[DFT-r2SCAN] RhSiP3 (space group P21): total magnetic moment per atom = 0.00 μ_B/atom
[DFT-PBEsol] TiP-type HfP (space group P63/mmc): minimum eigenvalue of the electron-phonon resistivity tensor ρe-ph at 300 K = 21.04 μΩ cm, maximum-to-minimum directional resistivity ratio = 1.57, electron-phonon resistivity at 77 K in the Ziman approximation = 3.55 μΩ cm, relative temperature coefficient of the electron-phonon resistivity, d(ln ρ)/dT, at 300 K = 0.38 % per K, Drude transport lifetime τtr at T = 300 K = 19.6 fs, plasma frequency (PBEsol) = 3.23 eV
[DFT-r2SCAN] hexagonal Pb₃HfSiSe₇ (space group No. 173): average volume per atom = 27.8 Å3/atom
[the Bethe-Salpeter equation (on r²SCAN's bands)] triclinic WSCl₄ (space group No. 2): first bright exciton's total oscillator strength = 0.26 per nm³, exciton singlet–triplet splitting = 173.1 meV, BSE binding energy of the lowest singlet exciton = 1.489 eV, energy of the first bright exciton relative to the lowest singlet exciton = 797 meV
[DFT-HSE06] triclinic H₂₀Si₁₇O₇F₁₄ (space group No. 1): theoretical band gap = 4.52 eV
[DFT-r2SCAN] tetragonal CaN₂ (space group No. 139): ρ = 2.98 g cm⁻³
[DFT-PBEsol] hexagonal RbAuH₂ (space group No. 194): total magnetic moment per atom = 0.00 μ_B/atom
[DFT-PBEsol] rhombohedral Li₃MgPd₂Si₂ (space group No. 160): ρ = 4.86 g cm⁻³, DOS at the Fermi level = 0.32 per eV per atom
[DFT-PBEsol] cubic CaRhH₃ (space group No. 221): E_f = -0.65 eV/atom
[DFT-r2SCAN] hexagonal La₂Mg (space group No. 189): total magnetic moment per atom = 0.00 μ_B/atom
[DFT-HSE06] orthorhombic NiSiS (space group No. 29): theoretical minimum direct band gap = 1.20 eV
[DFT-PBE] AcMo2Tc2Ge2 (space group Cmmm): average volume per atom = 19.4 Å3/atom
[DFT-r2SCAN] orthorhombic SrSnGeSe₃S (space group No. 40): theoretical minimum direct band gap = 1.67 eV
[r²SCAN with independent particles and HSE06's gap, at 589 nm] CaCdPI (space group P63mc), gap: HSE06, wavelength: 589, thickness: 500: refractive index at 589 nm (for photon energies below the direct gap) = 2.80, birefringence Δn at 589 nm for a photon energy below the direct gap = 0.258
[r²SCAN+rVV10 with independent particles and HSE06's gap, at long wavelengths] tetragonal LiAlGe₂As₄ (space group No. 82): long-wavelength birefringence in the independent-particle approximation = 0.051, n(0) (IPA) = 3.23
[isotropic Eliashberg theory in PBEsol] hexagonal LaRh₄Al₆ (space group No. 187): superconducting critical temperature Tc from the isotropic Eliashberg equations = 0.3 K
[DFT-r2SCAN] cubic MoTc₂Al (space group No. 225): total magnetic moment per atom = 0.00 μ_B/atom
[DFT-r2SCAN] cubic LiMgHgGa (space group No. 216): total magnetic moment per atom = 0.00 μ_B/atom
[r²SCAN+rVV10] monoclinic NaLiZnCl₄ (space group No. 7): average volume per atom = 25.1 Å3/atom
[r²SCAN's bands with HSE06's correction to the gap (with spin-orbit coupling)] hexagonal LaSeF (space group No. 194), temperature: 300, carriers: holes, doping: 19: theoretical electronic band gap Eg with SOC included = 2.48 eV [lab value: band gap 2.81 eV (powder, diffuse reflectance)]
[rev-vdW-DF2] CsCl-type KH: E_f = -0.22 eV/atom [lab value: KH (B1, Fm-3m): formation enthalpy -57.82 kJ/mol (298 K)]
[DFT-PBEsol] Zr₂CSe MAX phase: 300 K nanowire resistivity for a square cross section 8 nm on a side = 42.7 μΩ cm
[r²SCAN+rVV10] hexagonal CaZnSn (space group No. 186): E_f = -0.61 eV/atom
[DFT-r2SCAN] trigonal Li₆O₂(O₂) (space group No. 144): shear modulus μ = 39 GPa, E-modulus = 98.7 GPa
[DFT-HSE06] Lu3AlO6 (space group R-3): theoretical band gap = 6.13 eV
[r²SCAN+rVV10] CsGaI3 (space group R-3m): E_f = -1.09 eV/atom
[DFT-HSE06] rocksalt NdN (remark: 4f levels left out): theoretical band gap = 0.58 eV
[r²SCAN+rVV10] rhombohedral RbSrI₃ (space group No. 148): total magnetic moment per atom = 0.00 μ_B/atom
[DFT-PBEsol] Ba2PbBi2 (space group Immm): total magnetic moment per atom = 0.00 μ_B/atom
[rev-vdW-DF2] orthorhombic BeICl (space group No. 24): average volume per atom = 26.9 Å3/atom
[DFT-r2SCAN] orthorhombic ScPtZn (space group No. 62): width of the hyperbolic energy window = 0.00 eV, CIELAB chroma = 4, CIELAB L* = 79, CIE a* = -1, CIE b* = 4, smallest principal value of ħω_p = 2.70 eV
[DFT-PBEsol] hexagonal TaAu₂ (space group No. 191): ρ(300 K) = 13.1 μΩ cm